WMoS2Se2 (Cm, No. 8), free-standing 2D crystal, layer count 1 by r2SCAN+D3(BJ) → calculated energy band gap 1.6 eV; vs observed: WMoS2Se2 (alloy, P63/mmc): optical gap = 1.74 eV (nanostructure, UV-Vis absorbance)
RbKCl2 (P4/mmm, No. 123), (110) surface plane, 9.4 Å thick by GGA-PBEsol → electron affinity (EA) 1.1 eV